Relaxed structures from a DFT study of Gd on Ti's site in Pb2ZrTiO6 (R3m)

They can include metastable forms and reference structures, such as a clean host or a free molecule. Learned potentials proposed many of the starting structures, and made any amorphous part.

A periodic cell (GdO36Pb12Ti5Zr6, charge -1), relaxed in r2SCAN with forces of up to 0.29 eV/Å left:
60
Lattice="5.7339 -6.621 -4.7477 -2.867 8.2762 -4.7477 5.7339 6.621 4.7477" pbc="T T T"
O 4.237 2.503 -7.812
Gd 2.864 1.666 -6.234
O 5.838 -1.719 -5.257
O 4.49 0.614 -5.279
O 2.893 3.611 -5.301
O 7.144 5.735 -5.327
O 1.428 5.919 -5.222
O 4.293 5.931 -5.24
Pb 2.866 8.216 -4.787
Pb 2.914 -1.665 -4.748
Pb 5.764 3.371 -4.74
Zr 8.604 4.93 -3.893
Zr 5.766 0.016 -3.83
Zr 2.867 4.984 -3.832
O 8.684 6.683 -3.069
O 7.164 9.006 -3.061
O 5.755 1.773 -2.866
O 1.331 4.097 -2.867
O 4.405 4.121 -2.853
O 4.24 -0.901 -2.842
O 7.267 -0.927 -2.847
O 7.078 4.104 -2.845
O 2.873 6.764 -2.833
O 1.507 9.039 -2.839
O 4.22 9.05 -2.833
Pb 5.815 -3.215 -2.441
Pb 2.87 1.632 -2.382
Pb 8.63 1.68 -2.426
Pb 0.029 6.568 -2.409
Pb 5.653 6.648 -2.402
Ti 2.887 -1.672 -1.484
Ti 8.606 -1.631 -1.489
Ti 0.013 3.308 -1.476
Ti 5.736 3.337 -1.487
Ti 2.854 8.258 -1.477
O 2.861 0.021 -0.62
O 8.574 0.058 -0.626
O 4.297 2.441 -0.618
O 1.466 2.459 -0.63
O 7.163 2.525 -0.567
O 10.016 2.535 -0.569
O 2.854 9.92 -0.562
O 4.331 12.324 -0.603
O 5.626 4.906 -0.499
O 6.932 7.3 -0.527
O 1.48 7.407 -0.518
O 4.229 7.404 -0.514
Pb 0.02 0.034 -0.064
Pb 2.85 5.003 -0.041
Pb 5.713 9.938 0.008
Zr 2.929 1.684 0.858
Zr 8.549 1.678 0.853
Zr 5.715 6.59 0.923
O 2.814 3.396 1.908
O 8.634 3.419 1.889
O 4.177 5.699 1.908
O 7.242 5.709 1.902
O 5.678 8.368 1.893
O 4.402 10.72 1.891
Pb 5.749 3.326 2.332

A periodic cell (GdO36Pb12Ti5Zr6, charge +1), relaxed in r2SCAN with forces of up to 0.10 eV/Å left:
60
Lattice="5.7339 -6.621 -4.7477 -2.867 8.2762 -4.7477 5.7339 6.621 4.7477" pbc="T T T"
O 4.354 2.249 -7.861
Gd 3 1.722 -6.18
O 2.532 3.62 -5.32
O 7.021 5.59 -5.331
O 4.206 5.906 -5.279
O 5.903 -1.755 -5.179
O 4.279 0.366 -5.159
O 1.294 5.991 -5.019
Pb 0.102 3.317 -4.875
Pb 3.078 -1.719 -4.794
Pb 5.909 3.475 -4.806
Zr 8.601 5.008 -3.958
Zr 2.886 4.99 -3.869
Zr 5.814 0.058 -3.849
O 7.321 8.36 -3.253
O 7.953 7 -3.142
O 7.302 -0.935 -2.881
O 4.372 -1.087 -2.781
O 1.283 4.12 -2.829
O 4.36 4.077 -2.835
O 7.077 4.075 -2.845
O 1.623 9.143 -2.827
O 5.668 1.713 -2.736
O 2.756 6.729 -2.749
O 4.365 8.921 -2.727
Pb 5.913 -3.097 -2.605
Pb 8.789 1.776 -2.531
Pb 0.198 6.532 -2.514
Pb 3.059 1.733 -2.431
Pb 5.508 6.618 -2.409
Ti 2.968 -1.684 -1.508
Ti 8.616 -1.604 -1.52
Ti 5.786 3.343 -1.482
Ti 0.062 3.355 -1.488
Ti 2.865 8.307 -1.458
O 8.528 0.036 -0.653
O 2.933 0.087 -0.713
O 1.44 2.405 -0.618
O 4.291 2.543 -0.571
O 6.808 7.603 -0.565
O 10.047 2.503 -0.455
O 5.703 4.943 -0.51
O 1.343 7.572 -0.527
O 4.218 12.561 -0.508
Pb 0.358 0.158 -0.448
O 7.138 2.484 -0.386
O 4.082 7.331 -0.398
O 2.871 9.947 -0.405
Pb 5.753 -0.06 -0.076
Pb 2.922 4.987 -0.075
Zr 8.558 1.619 0.79
Zr 2.985 1.675 0.871
Zr 5.771 6.635 0.873
O 2.723 3.354 1.91
O 4.288 5.586 1.943
O 7.274 5.694 1.863
O 5.521 8.384 1.931
O 8.672 3.212 2.089
O 4.246 10.942 2.086
Pb 5.804 3.494 2.217

A periodic cell (GdO36Pb12Ti5Zr6, atomic moments summing to 0.9 μB), relaxed in r2SCAN with forces of up to 0.11 eV/Å left:
60
Lattice="5.7339 -6.621 -4.7477 -2.867 8.2762 -4.7477 5.7339 6.621 4.7477" pbc="T T T"
O 3.45 0.051 -7.786
O 3.997 2.851 -7.827
Gd 2.871 1.668 -6.257
O 5.586 -1.662 -5.292
O 4.727 1 -5.309
O 2.511 3.591 -5.278
O 4.373 5.724 -5.268
O 7.234 5.959 -5.244
O 1.452 6.106 -5.189
Pb 5.827 3.313 -4.795
Pb -0.005 3.405 -4.829
Zr 8.632 4.93 -3.892
Zr 2.905 5.012 -3.866
Zr 5.737 -0.008 -3.829
O 6.971 8.671 -3.027
O 7.19 -1.043 -2.854
O 0.251 1.753 -2.851
O 6.008 1.773 -2.862
O 1.192 4.39 -2.859
O 3.118 -3.261 -2.816
O 4.128 -0.706 -2.828
O 4.274 3.939 -2.829
O 7.025 4.327 -2.784
O 3.032 6.783 -2.844
O 1.272 8.8 -2.808
O 4.05 9.272 -2.849
Pb 5.744 -3.233 -2.506
Pb 8.563 1.615 -2.495
Pb 5.702 6.575 -2.485
Pb 2.835 1.655 -2.43
Pb 0.126 6.605 -2.398
Ti 2.873 -1.654 -1.491
Ti 8.606 -1.637 -1.494
Ti -0.032 3.308 -1.5
Ti 5.714 3.32 -1.48
Ti 2.91 8.249 -1.472
O 1.575 2.699 -0.658
O 2.599 0.026 -0.602
O 8.36 0.04 -0.616
O 4.395 2.261 -0.587
O 7.133 6.983 -0.56
O 4.415 12.16 -0.616
O 10.16 2.343 -0.507
O 7.236 2.667 -0.524
O 5.454 4.852 -0.456
O 1.638 7.229 -0.507
O 4.39 7.602 -0.532
O 2.633 9.898 -0.524
Pb 5.708 -0.017 -0.085
Pb 8.542 4.896 -0.052
Pb 2.864 4.98 -0.072
Zr 2.862 1.69 0.843
Zr 8.551 1.647 0.863
Zr 5.725 6.615 0.894
O 3.059 3.396 1.911
O 7.131 5.512 1.889
O 4.117 5.903 1.933
O 4.286 10.503 1.901
Pb 5.745 3.345 2.258
Pb 5.733 6.644 4.578

A periodic cell (GdO36Pb12Ti5Zr6, charge +1), relaxed in r2SCAN with forces of up to 0.13 eV/Å left:
60
Lattice="5.7339 -6.621 -4.7477 -2.867 8.2762 -4.7477 5.7339 6.621 4.7477" pbc="T T T"
O 1.841 3.276 -7.675
Pb 2.903 5.089 -6.988
Gd 2.869 1.649 -6.289
O 6.946 5.484 -5.39
O 6.049 -1.766 -5.269
O 3.238 3.62 -5.331
O 1.325 5.609 -5.309
O 4.114 6.113 -5.317
O 4.29 0.395 -5.176
Pb 5.76 3.352 -4.835
Zr 5.833 -0.005 -3.865
Zr 8.535 4.967 -3.912
Zr 2.844 4.976 -3.788
O 8.057 6.74 -3.106
O -1.277 8.57 -3.132
O 7.876 -3.364 -2.867
O 4.611 -1.451 -2.879
O 1.701 -0.635 -2.865
O 1.4 3.924 -2.878
O 7.471 -0.687 -2.84
O 7.153 3.899 -2.839
O 4.443 4.19 -2.831
O -1.341 4.334 -2.822
O 2.695 6.775 -2.843
O 1.59 9.296 -2.825
O 5.524 1.63 -2.738
O 4.433 8.923 -2.749
Pb 2.917 1.655 -2.478
Pb 8.626 1.775 -2.528
Pb 0.042 6.505 -2.48
Pb 5.621 6.595 -2.482
Ti 2.809 -1.704 -1.517
Ti 8.615 -1.546 -1.47
Ti 0.021 3.288 -1.493
Ti 5.73 3.307 -1.468
Ti 2.861 8.245 -1.465
O 3.189 0.012 -0.703
O 1.332 2.215 -0.655
O 9.892 2.702 -0.622
O 6.754 7.596 -0.568
O 7.077 2.36 -0.489
O 4.21 2.647 -0.495
O 5.85 4.921 -0.515
O 1.341 7.588 -0.53
O 3.036 9.914 -0.516
O 4.213 12.649 -0.506
O 8.846 -0.029 -0.43
O 4.06 7.247 -0.442
Pb 5.743 0.042 -0.09
Pb 8.681 4.896 -0.13
Pb 2.861 4.958 -0.079
Pb 5.629 9.883 -0.065
Zr 2.852 1.591 0.813
Zr 8.602 1.735 0.877
Zr 5.731 6.584 0.892
O 8.268 3.457 1.904
O 4.316 5.42 1.933
O 5.435 8.359 1.869
Pb 5.697 3.213 2.209
Pb 5.797 6.612 4.503

A periodic cell (GdO36Pb12Ti5Zr6, charge -1), relaxed in r2SCAN:
60
Lattice="5.7339 -6.621 -4.7477 -2.867 8.2762 -4.7477 5.7339 6.621 4.7477" pbc="T T T"
O 4.31 2.342 -7.806
Gd 2.867 1.672 -6.224
O 7.139 5.705 -5.35
O 4.517 0.648 -5.29
O 2.843 3.614 -5.304
O 5.839 -1.717 -5.241
O 1.426 5.918 -5.241
O 4.299 5.917 -5.227
Pb 2.873 8.224 -4.775
Pb 2.864 -1.638 -4.747
Pb 5.773 3.334 -4.743
Pb -0.024 3.36 -4.726
Zr 8.601 4.929 -3.895
Zr 5.767 -0.002 -3.825
Zr 2.873 4.989 -3.822
O 8.484 6.684 -3.054
O 7.25 9.158 -3.045
O 5.77 1.762 -2.862
O 4.398 4.098 -2.854
O 7.065 4.096 -2.857
O 4.232 -0.895 -2.847
O 7.285 -0.91 -2.834
O 1.336 4.109 -2.847
O 2.862 6.769 -2.835
O 1.519 9.047 -2.845
O 4.232 9.051 -2.829
Pb 5.671 -3.217 -2.438
Pb 2.844 1.645 -2.396
Pb 8.619 1.659 -2.424
Pb 0.083 6.644 -2.413
Pb 5.716 6.573 -2.409
Ti 8.581 -1.654 -1.485
Ti 2.859 -1.649 -1.485
Ti 0.005 3.325 -1.471
Ti 5.724 3.313 -1.491
Ti 2.889 8.258 -1.477
O 2.88 0.038 -0.637
O 8.604 0.04 -0.598
O 4.292 2.44 -0.612
O 1.458 2.46 -0.606
O 7.17 2.511 -0.576
O 10.008 2.527 -0.595
O 2.86 9.922 -0.565
O 4.317 12.357 -0.575
O 5.628 4.897 -0.513
O 6.985 7.219 -0.532
O 1.496 7.412 -0.521
O 4.26 7.417 -0.513
Pb 2.851 4.974 -0.02
Zr 2.919 1.675 0.864
Zr 8.54 1.683 0.857
Zr 5.698 6.608 0.925
O 2.821 3.392 1.9
O 8.651 3.424 1.898
O 4.191 5.683 1.91
O 7.233 5.702 1.901
O 5.714 8.38 1.885
O 4.398 10.728 1.893
Pb 5.7 3.335 2.319
Pb 5.716 6.653 4.674

A periodic cell (GdO36Pb12Ti5Zr6, charge +1), relaxed in HSE06:
60
Lattice="5.7339 -6.621 -4.7477 -2.867 8.2762 -4.7477 5.7339 6.621 4.7477" pbc="T T T"
O 4.347 2.28 -7.874
Gd 3.005 1.723 -6.176
O 2.531 3.616 -5.295
O 7.016 5.612 -5.344
O 4.212 5.897 -5.28
O 5.887 -1.772 -5.188
O 4.306 0.372 -5.161
O 1.293 5.983 -5.055
Pb 3.088 -1.7 -4.756
Pb 0.108 3.308 -4.83
Pb 5.892 3.501 -4.771
Pb 2.885 8.218 -4.77
Zr 8.602 4.992 -3.963
Zr 2.883 4.987 -3.855
Zr 5.815 0.071 -3.833
O 7.332 8.31 -3.266
O 7.954 6.989 -3.141
O 7.285 -0.953 -2.879
O 4.359 4.081 -2.851
O 7.064 4.083 -2.864
O 4.358 -1.077 -2.79
O 5.669 1.721 -2.752
O 1.276 4.134 -2.826
O 2.751 6.734 -2.766
O 4.349 8.927 -2.767
O 1.609 9.123 -2.84
Pb 5.916 -3.074 -2.556
Pb 8.823 1.773 -2.504
Pb 0.213 6.523 -2.473
Pb 3.065 1.726 -2.407
Pb 5.522 6.631 -2.394
Ti 2.969 -1.677 -1.491
Ti 8.613 -1.596 -1.508
Ti 5.783 3.349 -1.475
Ti 0.072 3.354 -1.469
Ti 2.858 8.3 -1.444
O 8.526 0.027 -0.663
O 2.925 0.075 -0.713
O 1.44 2.409 -0.633
O 4.297 2.537 -0.583
O 6.812 7.575 -0.564
O 10.053 2.476 -0.481
O 5.692 4.928 -0.525
O 1.368 7.539 -0.527
O 4.216 12.546 -0.529
Pb 0.357 0.169 -0.422
O 7.142 2.494 -0.41
O 4.093 7.361 -0.432
O 2.861 9.954 -0.434
Pb 2.922 4.983 -0.026
Zr 8.533 1.637 0.784
Zr 2.989 1.676 0.877
Zr 5.772 6.629 0.871
O 7.262 5.69 1.849
O 2.739 3.361 1.887
O 4.267 5.616 1.928
O 5.537 8.378 1.913
O 8.668 3.224 2.048
O 4.247 10.922 2.045
Pb 5.81 3.506 2.247

A periodic cell (GdO36Pb12Ti5Zr6, net moment 1 μB), relaxed in HSE06 with forces of up to 0.18 eV/Å left:
60
Lattice="5.7339 -6.621 -4.7477 -2.867 8.2762 -4.7477 5.7339 6.621 4.7477" pbc="T T T"
O 3.978 2.851 -7.857
O 3.477 0.031 -7.783
Gd 2.88 1.665 -6.26
O 5.601 -1.675 -5.301
O 4.741 0.959 -5.34
O 2.557 3.589 -5.267
O 4.358 5.771 -5.275
O 7.217 5.945 -5.254
O 1.441 6.089 -5.23
Pb 0.012 3.425 -4.792
Pb 5.842 3.315 -4.747
Zr 8.642 4.93 -3.887
Zr 2.921 5.014 -3.862
Zr 5.736 -0.014 -3.821
O 6.977 8.686 -3.038
O 7.203 -1.02 -2.866
O 4.135 -0.737 -2.851
O 0.245 1.773 -2.869
O 5.975 1.768 -2.881
O 1.166 4.467 -2.877
O 3.045 6.79 -2.858
O 4.043 9.26 -2.865
O 3.075 -3.262 -2.846
O 4.286 3.97 -2.823
O 7.031 4.302 -2.813
O 1.225 8.743 -2.836
Pb 5.747 -3.225 -2.466
Pb 8.548 1.611 -2.468
Pb 5.707 6.572 -2.457
Pb 2.844 1.653 -2.405
Pb 0.138 6.597 -2.331
Ti 2.874 -1.649 -1.479
Ti 8.611 -1.635 -1.48
Ti -0.046 3.303 -1.487
Ti 5.711 3.325 -1.456
Ti 2.921 8.239 -1.465
O 1.558 2.677 -0.685
O 2.618 0.033 -0.632
O 8.392 0.034 -0.629
O 4.379 2.286 -0.582
O 7.107 7.012 -0.565
O 4.402 12.184 -0.637
O 10.149 2.362 -0.526
O 7.225 2.639 -0.547
O 5.49 4.841 -0.466
O 1.641 7.224 -0.533
O 4.364 7.579 -0.54
O 2.655 9.896 -0.539
Pb 5.699 -0.02 -0.041
Pb 8.535 4.903 -0.007
Pb 2.871 4.978 -0.024
Zr 8.54 1.638 0.863
Zr 2.853 1.693 0.856
Zr 5.735 6.638 0.904
O 3.031 3.388 1.908
O 7.134 5.532 1.876
O 4.134 5.877 1.916
O 4.285 10.486 1.876
Pb 5.76 3.369 2.284
Pb 5.734 6.645 4.605

A periodic cell (GdO36Pb12Ti5Zr6, charge -1), relaxed in HSE06 with forces of up to 0.14 eV/Å left:
60
Lattice="5.7339 -6.621 -4.7477 -2.867 8.2762 -4.7477 5.7339 6.621 4.7477" pbc="T T T"
O 4.233 2.502 -7.82
Gd 2.864 1.67 -6.223
O 5.832 -1.731 -5.275
O 4.512 0.606 -5.289
O 2.89 3.634 -5.306
O 7.145 5.749 -5.341
O 4.302 5.931 -5.262
O 1.419 5.921 -5.239
Pb 2.915 -1.663 -4.699
Pb -0.024 3.32 -4.697
Pb 5.761 3.369 -4.697
Pb 2.866 8.229 -4.746
Zr 8.604 4.928 -3.892
Zr 5.767 0.016 -3.82
Zr 2.866 4.987 -3.823
O 8.682 6.676 -3.068
O 7.162 9.005 -3.065
O 4.237 -0.9 -2.853
O 7.275 -0.921 -2.859
O 5.755 1.769 -2.874
O 1.333 4.094 -2.875
O 4.399 4.114 -2.861
O 7.073 4.102 -2.861
O 1.505 9.04 -2.857
O 4.217 9.056 -2.854
O 2.871 6.77 -2.849
Pb 5.827 -3.197 -2.411
Pb 2.872 1.631 -2.365
Pb 8.636 1.68 -2.41
Pb 0.041 6.563 -2.384
Pb 5.64 6.648 -2.381
Ti 2.89 -1.669 -1.468
Ti 8.609 -1.627 -1.477
Ti 0.016 3.307 -1.463
Ti 5.734 3.335 -1.472
Ti 2.851 8.26 -1.467
O 2.863 0.018 -0.632
O 8.574 0.05 -0.638
O 4.293 2.444 -0.627
O 1.464 2.464 -0.644
O 7.16 2.521 -0.582
O 10.021 2.525 -0.589
O 2.852 9.918 -0.577
O 4.33 12.334 -0.615
O 5.628 4.893 -0.514
O 6.915 7.284 -0.539
O 1.486 7.409 -0.534
O 4.22 7.411 -0.535
Pb 0.017 0.027 -0.049
Pb 2.853 4.996 -0.001
Zr 2.931 1.685 0.865
Zr 8.548 1.681 0.859
Zr 5.715 6.592 0.93
O 2.818 3.395 1.895
O 8.634 3.418 1.88
O 4.174 5.697 1.891
O 7.238 5.704 1.888
O 5.681 8.367 1.879
O 4.4 10.714 1.875
Pb 5.755 3.329 2.344

A periodic cell (GdO36Pb12Ti5Zr6, charge +1), relaxed in HSE06 with forces of up to 0.19 eV/Å left:
60
Lattice="5.7339 -6.621 -4.7477 -2.867 8.2762 -4.7477 5.7339 6.621 4.7477" pbc="T T T"
O 1.838 3.294 -7.673
Pb 2.905 5.087 -6.964
Gd 2.875 1.651 -6.286
O 6.937 5.504 -5.401
O 6.037 -1.777 -5.296
O 3.214 3.633 -5.336
O 1.318 5.633 -5.313
O 4.118 6.124 -5.334
O 4.305 0.401 -5.175
Pb 2.958 -1.71 -4.841
Pb 5.752 3.368 -4.789
Zr 5.837 0.007 -3.856
Zr 8.526 4.969 -3.909
Zr 2.842 4.975 -3.792
O -1.286 8.567 -3.155
O 8.073 6.737 -3.113
O 7.836 -3.389 -2.894
O 4.654 -1.471 -2.891
O 1.7 -0.65 -2.878
O 7.485 -0.693 -2.861
O 1.386 3.946 -2.89
O 7.138 3.918 -2.855
O 4.432 4.184 -2.842
O 2.703 6.775 -2.848
O 4.426 8.942 -2.771
O 1.577 9.29 -2.844
O 5.549 1.632 -2.747
Pb 2.924 1.648 -2.461
Pb 8.637 1.799 -2.495
Pb 0.045 6.502 -2.445
Pb 5.627 6.59 -2.449
Ti 2.803 -1.718 -1.494
Ti 8.611 -1.522 -1.456
Ti 0.031 3.289 -1.483
Ti 5.726 3.309 -1.448
Ti 2.86 8.237 -1.449
O 3.16 0.004 -0.722
O 1.342 2.219 -0.683
O 9.908 2.691 -0.632
O 6.759 7.564 -0.58
O 7.091 2.395 -0.497
O 4.22 2.624 -0.51
O 5.821 4.909 -0.525
O 4.06 7.265 -0.46
O 1.357 7.56 -0.544
O 3.002 9.91 -0.527
O 4.215 12.63 -0.525
O 8.833 -0.022 -0.445
Pb 5.745 0.043 -0.047
Pb 2.871 4.972 -0.039
Pb 5.63 9.873 -0.02
Zr 2.844 1.591 0.818
Zr 8.605 1.744 0.886
Zr 5.746 6.579 0.899
O 8.281 3.467 1.891
O 4.315 5.43 1.923
O 5.453 8.35 1.855
O 4.375 10.919 1.894
Pb 5.693 3.199 2.23
Pb 5.811 6.597 4.519

A periodic cell (GdO36Pb12Ti5Zr6, charge -1), relaxed in DD-RSH-CAM:
60
Lattice="5.7339 -6.621 -4.7477 -2.867 8.2762 -4.7477 5.7339 6.621 4.7477" pbc="T T T"
O 4.243 2.495 -7.824
Gd 2.864 1.669 -6.209
O 7.149 5.752 -5.35
O 5.825 -1.734 -5.291
O 4.519 0.612 -5.282
O 2.891 3.633 -5.294
O 1.416 5.915 -5.256
O 4.306 5.923 -5.278
Pb 2.911 -1.665 -4.678
Pb -0.031 3.322 -4.68
Pb 5.76 3.37 -4.679
Pb 2.869 8.234 -4.721
Zr 8.602 4.93 -3.895
Zr 5.766 0.018 -3.813
Zr 2.862 4.987 -3.818
O 8.672 6.67 -3.07
O 7.165 9.018 -3.071
O 4.237 -0.902 -2.859
O 7.277 -0.923 -2.864
O 5.751 1.769 -2.878
O 1.33 4.099 -2.879
O 4.399 4.118 -2.865
O 7.07 4.095 -2.876
O 2.872 6.774 -2.856
O 1.512 9.045 -2.864
O 4.216 9.058 -2.865
Pb 5.826 -3.189 -2.376
Pb 8.637 1.677 -2.387
Pb 0.047 6.557 -2.354
Pb 5.632 6.644 -2.354
Pb 2.869 1.63 -2.344
Ti 2.889 -1.666 -1.474
Ti 8.611 -1.625 -1.484
Ti 0.017 3.304 -1.47
Ti 5.732 3.333 -1.478
Ti 2.85 8.26 -1.474
O 1.461 2.462 -0.651
O 2.866 0.017 -0.641
O 8.58 0.045 -0.64
O 4.294 2.446 -0.635
O 7.158 2.518 -0.594
O 10.022 2.522 -0.602
O 4.222 7.413 -0.551
O 2.855 9.918 -0.586
O 4.331 12.342 -0.621
O 5.633 4.891 -0.528
O 6.911 7.28 -0.536
O 1.487 7.41 -0.544
Pb 0.015 0.025 -0.03
Pb 2.856 4.995 0.024
Zr 2.931 1.683 0.868
Zr 8.549 1.681 0.858
Zr 5.717 6.593 0.934
O 2.825 3.398 1.883
O 8.623 3.423 1.867
O 4.172 5.701 1.887
O 7.238 5.708 1.883
O 5.686 8.367 1.872
O 4.399 10.708 1.86
Pb 5.755 3.329 2.364

A periodic cell (GdO36Pb12Ti5Zr6, charge +1), relaxed in DD-RSH-CAM:
60
Lattice="5.7339 -6.621 -4.7477 -2.867 8.2762 -4.7477 5.7339 6.621 4.7477" pbc="T T T"
O 1.828 3.305 -7.667
Pb 2.901 5.096 -6.962
Gd 2.876 1.658 -6.269
O 6.94 5.525 -5.404
O 6.023 -1.78 -5.321
O 3.193 3.662 -5.332
O 1.327 5.655 -5.326
O 4.125 6.117 -5.349
O 4.344 0.41 -5.175
Pb 2.975 -1.711 -4.81
Pb 5.75 3.39 -4.759
Zr 8.521 4.962 -3.911
Zr 5.853 0.013 -3.846
Zr 2.836 4.981 -3.785
O -1.296 8.587 -3.167
O 8.111 6.724 -3.115
O 7.82 -3.403 -2.91
O 4.668 -1.465 -2.906
O 1.686 -0.676 -2.879
O 7.484 -0.713 -2.863
O 7.116 3.938 -2.862
O 1.37 3.964 -2.901
O 4.425 4.179 -2.851
O 2.72 6.785 -2.855
O 1.568 9.273 -2.856
O 5.581 1.646 -2.764
O 4.399 8.969 -2.795
Pb 8.646 1.817 -2.462
Pb 2.922 1.638 -2.426
Pb 0.048 6.5 -2.41
Pb 5.629 6.577 -2.411
Ti 2.797 -1.727 -1.494
Ti 8.607 -1.506 -1.45
Ti 0.039 3.283 -1.495
Ti 5.721 3.305 -1.451
Ti 2.857 8.234 -1.456
O 3.124 -0.005 -0.731
O 1.353 2.231 -0.701
O 9.923 2.684 -0.639
O 1.378 7.523 -0.555
O 6.769 7.517 -0.569
O 8.812 -0.004 -0.459
O 7.108 2.424 -0.512
O 4.229 2.593 -0.533
O 5.783 4.906 -0.537
O 4.079 7.287 -0.482
O 2.972 9.909 -0.547
O 4.215 12.607 -0.537
Pb 5.747 0.041 -0.016
Pb 2.87 4.988 -0.011
Pb 5.619 9.861 0.009
Zr 2.838 1.591 0.814
Zr 8.607 1.756 0.889
Zr 5.745 6.563 0.91
O 5.478 8.345 1.848
O 8.3 3.477 1.886
O 4.296 5.443 1.922
O 4.365 10.875 1.869
Pb 5.686 3.187 2.262
Pb 5.826 6.582 4.541

A periodic cell (GdO36Pb12Ti5Zr6, charge +1), relaxed in HSE06 with forces of up to 0.12 eV/Å left:
60
Lattice="5.7339 -6.621 -4.7477 -2.867 8.2762 -4.7477 5.7339 6.621 4.7477" pbc="T T T"
O 4.236 2.46 -7.894
Gd 3.007 1.747 -6.19
O 7.059 5.665 -5.319
O 4.274 5.815 -5.251
O 4.332 0.431 -5.17
O 2.464 3.581 -5.231
O 5.801 -1.794 -5.145
O 1.359 6.009 -5.104
Pb 3.108 -1.609 -4.76
Pb 0.107 3.318 -4.816
Pb 5.885 3.583 -4.838
Pb 2.847 8.226 -4.776
Zr 8.629 4.944 -3.937
Zr 2.884 4.993 -3.862
Zr 5.821 0.098 -3.817
O 7.424 7.956 -3.307
O 8.223 6.786 -3.033
O 7.022 4.074 -2.895
O 1.573 9.089 -2.851
O 4.312 -1.018 -2.808
O 7.225 -0.979 -2.81
O 4.327 4.06 -2.834
O 1.227 4.227 -2.806
O 2.755 6.75 -2.788
O 4.371 8.941 -2.771
O 5.653 1.72 -2.733
Pb 5.924 -3.034 -2.558
Pb 8.895 1.763 -2.55
Pb 3.063 1.703 -2.422
Pb 0.244 6.541 -2.448
Pb 5.535 6.676 -2.435
Ti 2.958 -1.667 -1.481
Ti 8.628 -1.556 -1.486
Ti 0.069 3.365 -1.464
Ti 5.736 3.378 -1.529
Ti 2.866 8.291 -1.451
O 2.899 0.062 -0.679
O 1.461 2.442 -0.663
O 8.508 0.019 -0.586
O 4.276 2.524 -0.598
O 6.836 7.527 -0.592
O 10.092 2.379 -0.461
O 5.61 4.925 -0.506
O 1.399 7.463 -0.535
O 2.798 9.928 -0.473
O 4.268 12.455 -0.534
Pb 0.3 0.22 -0.425
O 7.11 2.553 -0.432
O 4.114 7.403 -0.437
Pb 2.955 4.978 -0.015
Zr 8.45 1.738 0.729
Zr 5.783 6.616 0.847
Zr 2.981 1.7 0.868
O 2.803 3.398 1.876
O 4.211 5.723 1.942
O 7.238 5.674 1.865
O 5.577 8.38 1.893
O 8.662 3.264 2.024
O 4.224 10.784 2.068
Pb 5.837 3.494 2.283

A periodic cell (GdO36Pb12Ti5Zr6, net moment 1 μB), relaxed in HSE06 with forces of up to 0.15 eV/Å left:
60
Lattice="5.7339 -6.621 -4.7477 -2.867 8.2762 -4.7477 5.7339 6.621 4.7477" pbc="T T T"
O 3.979 2.771 -7.896
Gd 2.961 1.686 -6.222
O 4.74 0.671 -5.48
O 4.311 5.78 -5.307
O 7.135 5.769 -5.349
O 2.533 3.579 -5.18
O 1.394 6.036 -5.226
O 5.799 -1.811 -5.131
Pb 5.978 3.316 -4.794
Pb 0.131 3.509 -4.765
Zr 8.688 4.904 -3.887
Zr 3.028 5.033 -3.853
Zr 5.736 -0.065 -3.847
O 8.495 6.671 -3.068
O 4.147 -0.794 -2.861
O 5.952 1.729 -2.943
O 0.222 1.821 -2.895
O 7.028 4.178 -2.882
O 2.929 6.795 -2.856
O 1.226 8.783 -2.858
O 6.94 8.864 -2.895
O 4.017 9.217 -2.882
O 7.258 -0.926 -2.842
O 4.314 3.98 -2.782
O 1.227 4.494 -2.844
Pb 5.769 -3.215 -2.471
Pb 8.421 1.625 -2.45
Pb 5.992 6.624 -2.523
Pb 2.808 1.642 -2.416
Pb 0.439 6.625 -2.365
Ti 2.87 -1.631 -1.476
Ti 8.614 -1.637 -1.499
Ti 5.686 3.34 -1.483
Ti 3.018 8.275 -1.476
Ti -0.069 3.309 -1.438
O 2.684 0.043 -0.656
O 1.595 2.615 -0.732
O 8.512 -0.009 -0.58
O 4.399 2.294 -0.574
O 7.235 2.537 -0.627
O 1.645 7.224 -0.558
O 4.325 12.301 -0.572
O 10.161 2.369 -0.466
O 5.628 4.815 -0.455
O 7.121 7.065 -0.522
O 4.383 7.564 -0.547
O 2.646 9.848 -0.502
Pb 11.358 0.029 -0.098
Pb 5.669 0.021 -0.043
Pb 8.483 4.948 -0.003
Pb 2.829 4.954 -0.042
Zr 2.83 1.692 0.804
Zr 8.514 1.69 0.879
Zr 5.695 6.688 0.898
O 2.871 3.388 1.859
O 8.672 3.402 1.916
O 7.131 5.604 1.88
O 4.203 5.742 1.915
O 4.325 10.637 2.003
Pb 5.731 3.531 2.26
